GeMnTm in Pnma / r2SCAN / volume 19 Å³ per atom; vs measured: volume 18.95 Å³/atom (diffraction)
Ti2FeNiIr2Ga2 in P-4m2 / r2SCAN / volume 14 Å³ per atom
Cl₄GaHg₂Li in Fddd / r2SCAN+rVV10 / volume 29 Å³ per atom
As₄Mg in P2₁/c / r2SCAN / volume 23 Å³ per atom; vs measured: As4Mg (P41212): volume 22.91 Å³/atom (diffraction)
AuMgO₆Se₂ in C2/m / r2SCAN / volume 15 Å³ per atom
CuPd₃Sb₄Sr₂ in P-4m2 / r2SCAN / volume 23 Å³ per atom
B₂Fe₅Ti₂V in P4/mbm / r2SCAN / volume 10 Å³ per atom
Ca6GaAl in I4/mmm / r2SCAN / volume 34 Å³ per atom
Br₂I₂Rb₆Te in C2/m / r2SCAN+rVV10 / volume 51 Å³ per atom
Ti3SnB in P63/mmc / r2SCAN / volume 16 Å³ per atom
Cl₆KSn₂Tl in C2/c / r2SCAN+rVV10 / volume 29 Å³ per atom
C₃SSe₃Y₈ in R-3m / r2SCAN / volume 21 Å³ per atom
Ga₄Mn₃ in C2/m / r2SCAN / volume 16 Å³ per atom
Ba₂CrNpO₆ in Fm-3m / r2SCAN+U / volume 14 Å³ per atom
KCaSmBr6 in P-31c / r2SCAN+rVV10 / volume 36 Å³ per atom
NiNpO₈Sn₂ in Cmmm / r2SCAN+U / volume 12 Å³ per atom
As₂BCs₂Rb in C2/c / r2SCAN+rVV10 / volume 37 Å³ per atom
Ag₂Ca₅Si₂ in Cmce / r2SCAN / volume 27 Å³ per atom
NaBa2CeF8 in I-4m2 / r2SCAN+U / volume 18 Å³ per atom
BaInPd₂ in Pmmn / r2SCAN / volume 26 Å³ per atom
K₂OSb₂Sc₂ in I4/mmm / r2SCAN+rVV10 / volume 26 Å³ per atom
NiPdS₄ in C2/c / r2SCAN+rVV10 / volume 18 Å³ per atom
CaSn5 in Immm / r2SCAN / volume 28 Å³ per atom
BaCaPtSr₂ in P4/mmm / r2SCAN / volume 43 Å³ per atom